First-principles data

1. SnSi$_5$C$_6$ (space group R3, rhombohedral), -2.25% uniaxial strain along [1-100]: GFN1-xTB (tight binding) mean atomic volume 11.4 Å³/atom
2. cinnabar-type mercuric oxide: DFT-HSE06 calculated electronic band gap 2.27 eV [experimental value: HgO (Pnma): band gap 2.2 eV (at an unstated temperature)]
3. rock-salt hafnium nitride: DFT-PBEsol bulk modulus B$_0$ 293 GPa [experimental value: bulk modulus 306 GPa (rock salt)]
4. NiCuMg (space group P3m1, trigonal): DFT-PBEsol mean atomic volume 13.0 Å³/atom
5. Co$_3$Pt$_2$Ni$_3$ (space group P4mm, tetragonal): DFT-r2SCAN total magnetic moment per atom 1.09 μB per atom
6. PtNiCo$_2$ (space group C2/m, monoclinic): DFT-PBEsol average nearest-neighbor distance at the 12-coordinate Co site 2.552 Å
7. InAlS3 (space group R32): DFT (LDA) mean atomic volume 19.3 Å³/atom
8. GeSb$_2$Se$_2$Te$_2$, freestanding sheet, +1% uniaxial strain in its plane, at right angles to a shortest lattice vector: DFT-r2SCAN (remark: doubtful) VBM depth below vacuum 4.53 eV